Ga6P3As2Sb [P-4m2, no. 115] by DFT-PBEsol => minimum optical phonon frequency ω_min at the Γ point (imaginary modes negative) 47.36 cm^-1
Ir2CoScB2 [Cccm, no. 66] by DFT-r2SCAN (remark: doubtful: the cell and its end members may not have kept one structure) => ΔE_mix vs. P6/mmm ScIr3B2 and P6/mmm ScCo3B2 -9.509 meV per atom
PdCo2Y3 [P4/mmm, no. 123] by HISS => electronic density of states near the Fermi level (within about 0.4 eV) 0.424 states/eV per atom, spin polarization near the Fermi level 18.11 %, maximum atom-resolved spin moment 1.626 Bohr magnetons
CaS [P63/mmc], +1% uniaxial strain along [11-20], other dimensions held by DFT-r2SCAN => calculated band-gap energy 3.02 eV [lab value: unstrained CaS (Fm-3m): band gap = 4.4 eV (indirect)]
Cs2KLa3Te6 [C2/m] by DFT-PBEsol => minimum optical phonon frequency ω_min at the Γ point (imaginary modes negative) 46.42 cm^-1, average ε∞ 6.353, static refractive index n(0) averaged over directions 2.521
LiInS2 [R-3m] by DFT-PBEsol => E_form -0.93 eV atom⁻¹
Ca2GeSe4 [Ama2, no. 40] by SevenNet-0 (machine-learned potential) => E_form -1.24 eV atom⁻¹
InGaF4 [C2/c, no. 15] by HSE03+SOC => atomic volume 14.9 Å³ per atom
MgBa2F6 [I4/mmm, no. 139], +1.5% biaxial (001) strain at constant perpendicular cell length by DFT-HSE06 => calculated band-gap energy 9.03 eV
ZnTe [F-43m, no. 216] by LDA (VWN) => calculated band-gap energy 0.99 eV [lab value: band gap = 2.26 eV (298 K)]
CdBe5S4Te2 [P3m1] by DFT-r2SCAN => E_form -0.78 eV atom⁻¹
In8NP7 [P-4m2, no. 115] by DFT-PBEsol => E_form -0.14 eV atom⁻¹
Ir3Cr [Pm-3m, no. 221], +1.5% biaxial (110) strain at constant perpendicular cell length by DFT-PBEsol => minimum optical phonon frequency ω_min at the Γ point (imaginary modes negative) 113.7 cm^-1
GeS2 [I-42d, no. 122] by DFT-HSE06 => atomic volume 24.7 Å³ per atom [lab value: volume = 22.88 Å³/atom (diffraction)]
Zn2Mg2S3Te [Amm2, no. 38] by DFT (LDA) => atomic volume 22.4 Å³ per atom
As5P3 [P3m1, no. 156], uniaxial strain ε = +3% along [11-20] by HSE06+D3(BJ) => electronic density of states near the Fermi level (within about 0.2 eV) 0.129 states/eV per atom, E_strained − E_unstrained 7.831 meV per atom, uniaxial stress (tension positive) 3.862 GPa
MoTa5 [C2/m, no. 12] by DFT-HSE06 => incompressibility 213 GPa
WRu [Pm-3m], on the lattice of TiRu by DFT-r2SCAN => electronic density of states near the Fermi level (within about 0.2 eV) 1.091 states/eV per atom, mean Fermi speed 4.989 10⁵ m/s, spin polarization near the Fermi level 30.20 %
PdP2O6 [Pmna], -1.5% uniaxial strain along [100] by MACE-MPA-0 (machine-learned potential) => E_strained − E_unstrained 0.979 meV per atom, uniaxial stress (tension positive) -1.349 GPa
Ag2SrSe2 [P-3m1, no. 164] by DFT-PBEsol => conduction-band effective mass 0.07 m0
NbW3C4 [Cmm2, no. 35] by revTPSS => atomic volume 10.6 Å³ per atom
ZnSnO3 [C2/m] by DFT-r2SCAN (remark: doubtful) => harmonic mean of the directional hole effective masses 2.963 m0
SnTi2SSe5 [P3m1, no. 156] by HSE06+D3(BJ) => calculated smallest direct gap 0.498 eV
Pd4Mo [I4/m, no. 87], (001) biaxial strain, ε = +1% by DFT-r2SCAN (remark: without LO-TO splitting) => highest-frequency Γ mode without LO–TO splitting 211 cm^-1
RuPdCaGe2 [I-4m2, no. 119] by rev-vdW-DF2 => atomic volume 18.7 Å³ per atom
B19 AuCd [Pmma, no. 51], cell parameters taken from ZrAu by r2SCAN+SOC => calculated band-gap energy 0.00 eV
CaAl2Si2-type Cd2BaAs2, at p = 2 GPa by LAK => atomic volume 28.2 Å³ per atom
BiTeS [C2/m], +3.6% uniaxial strain along [010], other dimensions held by PET-OMAD-S (machine-learned potential) (remark: without LO-TO splitting) => highest-frequency Γ mode without LO–TO splitting 197 cm^-1
CuAuK2Se2 [C2/m, no. 12] by DFT (LDA) => conduction-band effective mass 0.32 m0
SrGeF6 [Fm-3m, no. 225], (111) biaxial strain, ε = +2.4% by DFT-HSE06 => calculated band-gap energy 8.60 eV
AuNa3C4N4 [R3c, no. 161] by DFT-r2SCAN => density ρ 3.163 g cm⁻³, mean nearest-neighbour distance 1.563 angstrom, lattice parameter a 9.428 angstrom, c-axis lattice parameter 15.14 angstrom, mean Na-site bond distance (CN = 8) 2.714 angstrom
Zn2HgSeTe2 [Imm2, no. 44], uniaxial strain ε = -0.5% along [010] by Stillinger-Weber (force field) => atomic volume 28.1 Å³ per atom